Calculated properties

O3-MoLiO2 by DFT-PBEsol → lattice parameter along the a axis 2.755 angstrom, lattice parameter c 16.03 angstrom, mass density 6.377 g cm⁻³, mean nearest-neighbour distance 2.062 angstrom, shortest interatomic distance 2.046 angstrom [measured: a = 2.866, c = 15.474 Å (neutron powder diffraction)]
B2NP in R3m, (11-20)-oriented surface, film 8.7 angstroms in thickness by DFT (LDA) → electron affinity 4.91 eV
NbTaC2 in R-3m, (010)-oriented surface, film 4.7 angstroms in thickness by DFT-PBE (remark: doubtful: it includes the strain energy of another functional's geometry) → surface energy 3.38 J/m^2
Cs3Mg3Br5Cl4 in P-1 by DFT-r2SCAN → mass density 3.716 g cm⁻³, mean nearest-neighbour distance 2.794 angstrom, lattice parameter along the a axis 7.413 angstrom, cell parameter along the b axis 7.508 angstrom, lattice parameter c 10.20 angstrom, average nearest-neighbor distance around Cl (CN = 2) 2.502 angstrom
Pb3Sn, (0001) film, about 11 Å thick by DFT-r2SCAN → DOS within ~0.2 eV of E_F 0.499 states/eV per atom
TiZrO4 in C2/m, (100)-oriented surface, film 12.1 angstroms in thickness by DFT (LDA) → electron affinity 4.71 eV
CoMoSi in F-43m by revPBE → maximum local spin moment 0.091 μ_B
stishovite (SiO2) in P42/mnm, neutral oxygen vacancy, 24-atom simulation cell by DFT (LDA) → mean radial displacement of the defect's first coordination shell (positive outward) -0.053 angstrom, largest atomic shift in the host crystal 0.077 angstrom
CoNiCu in P3m1 by DFT-PBEsol → DOS within ~0.2 eV of E_F 1.057 states/eV per atom, ⟨v_F⟩ 3.024 10⁵ m/s, spin polarization around the Fermi energy -67.08 %, maximum local spin moment 1.585 μ_B
AlTiC2 in R-3m by DFT-PBE → DOS within ~0.4 eV of E_F 0.423 states/eV per atom
zinc-blende CdSe in F-43m, (110) surface, 8.6 Å film by HSE06@PBE → computed band gap 2.15 eV [measured: bulk CdSe (sphalerite, F-43m): band gap 1.7 eV (300 K, direct)]
Ga3In3As2PSb3 in Pm by SevenNet-0 (machine-learned potential) → Voigt–Reuss–Hill shear modulus 16.11 GPa, modulus of elasticity (Hill average) 42.85 GPa, maximum zone-centre vibrational frequency of the computational cell 285.2 cm-1, energy relative to the composition-weighted average of InGaAsSb and InGaPSb in their Pm forms 3.053 meV per atom